Computed values

When WMo₃Te₈ (P6̄m2) is calculated with rVV10, the calculated band-gap energy is 0.69 eV. When WMo₃S₃Se₅ (Pm) is calculated with PBE+D3(BJ), the lattice constant a is 5.591 Å, the cell parameter along the b axis is 3.231 Å, the lattice constant c is 12.55 Å, the density is 7.051 g/cm³, the nearest-neighbor distance averaged over all atoms is 2.453 Å and the lattice angle β of the conventional cell is 90.45 deg. We ran DFT (PBE) on delta-WN (P-6m2) (at 4 GPa) (remark: without LO-TO splitting) and found that its top zone-centre optical mode is 466 cm^-1. When SnTiN₂ (R3̄m) is calculated with DFT (PBEsol), the density of states N(E) averaged over approximately EF ± 0.2 eV is 0.177 states/eV per atom and the avg. Fermi velocity vF is 2.870 10⁵ m/s. When beta-Co is calculated with EAM (force field), the V/N is 11.2 Å³ per atom. In experiments on it, the volume is 11.13 Å³/atom (diffraction). We ran PBE+D3(BJ) on PtTe (R-3m) (+3% uniaxial strain along [1-100]) and found that its V/N is 22.4 Å³ per atom. As measured, unstrained PtTe (R-3m) has a volume of 22.65 Å³/atom (diffraction). When Rb₂SiF₆ (Fm3̄m) is calculated with DFT (PBEsol), the softest optical mode frequency at q = 0 (negative if unstable) is 68.89 cm^-1, the average high-frequency dielectric constant is 1.949, the static refractive index n(0) averaged over directions is 1.396 and the birefringence (ne − no) is 0.000. When Rb2SiF6 (Fm-3m) is measured, the refractive index is 1.3534 (at 589 nm). We ran DFT (PBE) on GeSi₂O₆ (C222) (pressure: 6 GPa) and found that its distance from silicon to the furthest atom in its first coordination sphere is 1.623 Å and its volumetric strain is -4.997 %. When B5N2P3 (Imm2) is calculated with PET-OMAD-S (machine-learned potential) (remark: without LO-TO splitting), the top zone-centre optical mode is 963 cm^-1. When cubic spinel CdIn₂O₄ (biaxially strained by +0.75% in the (110) plane) is calculated with DFT (PBE), the V/N is 14.5 Å³ per atom. When unstrained CdIn2O4 (Fd-3m) is measured, the volume is 13.75 Å³/atom (diffraction). When YScInN₃ (Cmmm) is calculated with DFT (PBE) (remark: doubtful), the directional harmonic mean hole mass ⟨1/mh*⟩⁻¹ is 0.281 mₑ. We ran optB88-vdW on ZrPtS₄ (C2/m) and found that its electron effective mass is 0.39 mₑ. When beta-Mn₂V₂O₇ ((100) biaxial strain, ε∥ = +3%, ε⊥ = 0) is calculated with r2SCAN meta-GGA (remark: doubtful), the distance from manganese to the furthest atom in its first coordination sphere is 2.231 Å. We ran PBE+D3(BJ) on In₃GaSe₃S (P3m1) (biaxially strained by +3% in the (0001) plane) and found that its lattice constant a is 4.036 Å, its lattice constant c is 16.05 Å, its density is 5.011 g/cm³, its nearest-neighbor distance averaged over all atoms is 2.611 Å, its min. S–1NN distance is 2.568 Å and its distance from sulfur to the furthest atom in its first coordination sphere is 2.568 Å. When a sheet of Nb2Se3S (+1.5% biaxial strain in its plane) is calculated with GFN1-xTB (tight binding), the calculated band-gap energy is 0.00 eV. When Hf₄NiSi (P4/mcc) is calculated with DFT (PBE), the lattice constant a is 6.525 Å and the lattice constant c is 5.175 Å. When TiCo₆Ge₃Si₃ (P6̄m2) is calculated with PET-OMat-S (machine-learned potential), the softest optical mode frequency at q = 0 (negative if unstable) is -71.11 cm^-1. We ran PET-MAD-S 1.6 (machine-learned potential) on GeSi₅N₈ (I4̄) (-1% uniaxial strain parallel to [110]) and found that its V/N is 9.8 Å³ per atom. When ThAsSe (P4/nmm) is calculated with SevenNet-l3i5 (machine-learned potential), the softest optical mode frequency at q = 0 (negative if unstable) is 45.81 cm^-1. We ran DFT (PBEsol) on Ti₆SeS₅ (P6̄m2) (biaxially strained by -1.5% in the (0001) plane) and found that its lattice constant a is 3.183 Å, its lattice constant c is 19.61 Å, its density is 5.081 g/cm³, its nearest-neighbor distance averaged over all atoms is 2.448 Å, its min. Ti–1NN distance is 2.431 Å and its distance from titanium to the furthest atom in its first coordination sphere is 2.551 Å. We ran PBE+D3 on B1 AlN (ε = +2% along [111], all other strain components zero) (remark: without LO-TO splitting) and found that its top zone-centre optical mode is 441 cm^-1. Experiment gives AlN (F-43m) a highest zone-centre phonon of 646 cm⁻¹ (film, infrared spectroscopic ellipsometry). When Hf₄Zr₂NbN₇ (C2/m) (-1.5% uniaxial strain parallel to [001]) is calculated with DFT (PBE), the lattice constant a is 14.05 Å, the cell parameter along the b axis is 3.224 Å, the lattice constant c is 7.725 Å, the density is 11.09 g/cm³, the nearest-neighbor distance averaged over all atoms is 2.230 Å and the min. Zr–1NN distance is 2.262 Å. We ran DFT-LDA on AgBiO₂ (Pmc2₁) (remark: doubtful: it relaxed to a cell whose proportions differ from the given one's by over 8%) and found that its V/N is 15.0 Å³ per atom. We ran DFT (PBEsol) on CdHfSi2O7 (C2) (-2.4% biaxial strain in the (100) plane) (remark: doubtful) and found that its E(ε) − E(0) is 9.657 meV atom⁻¹. When Mg₅AgAuZn₅ (Pm) is calculated with DFT (PBEsol), the V/N is 17.6 Å³ per atom. When W₃FeB₈ (P3m1) is calculated with SevenNet-l3i5 (machine-learned potential), the modulus of rigidity (Hill average) is 110.1 GPa, the Young's modulus (Voigt–Reuss–Hill average) is 296.7 GPa, the second-order elastic constant C11 is 475.7 GPa, the second-order elastic constant C12 is 249.5 GPa, the second-order elastic constant C13 is 220.0 GPa and the second-order elastic constant C33 is 605.4 GPa. We ran HSE06@PBE on KInSe₂ (I4̄2d) ((001) biaxial strain, ε∥ = +2%, ε⊥ = 0) and found that its calculated band-gap energy is 1.99 eV. In experiments on KInSe2 (C2/c), the band gap is 2.71 eV (film, UV/visible spectroscopy). When beta-LuBO₃ (biaxially strained by -1% in the (0001) plane) is calculated with r2SCAN+D3(BJ), the directional harmonic mean hole mass ⟨1/mh*⟩⁻¹ is 1.318 mₑ. We ran DFT (PBE) on LaScAl₂O₆ (P3̄m1) ((101̄0) biaxial strain, ε∥ = +1%, ε⊥ = 0) and found that its electron effective mass is 0.41 mₑ. When Gd₂W₃Si₄ (P2₁/c) is calculated with PBE+U, the largest local spin magnetic moment μ_spin is 6.900 μB. When AgCuSn₂ (P3̄m1) is calculated with DFT (PBEsol), the E_form is -0.04 eV/atom. When Co2Si-type Ni₂Ge (biaxially strained by -1.5% in the (001) plane) is calculated with WC, the density of states N(E) averaged over approximately EF ± 0.4 eV is 0.499 states/eV per atom.